Cd3Zr (P4/mmm): calculated and measured properties

Lattice constant a: calculated: DFT (r2SCAN) 3.184 Å | experiment: 4.42 Å (CuAu type (L1_0)); 4.415 Å (diffraction)
Volume: calculated: DFT (LDA) 19.72 Å³/atom; rSCAN 21.13 Å³/atom; PET-OMat-S (machine-learned potential) 21.73 Å³/atom; DFT-PBEsol 20.36 Å³/atom; SCAN+rVV10 20.47 Å³/atom; DFT (r2SCAN) 21.08 Å³/atom | experiment: 20.99 Å³/atom (diffraction)
Lattice constant c: calculated: DFT (r2SCAN) 8.319 Å | experiment: 4.307 Å (diffraction)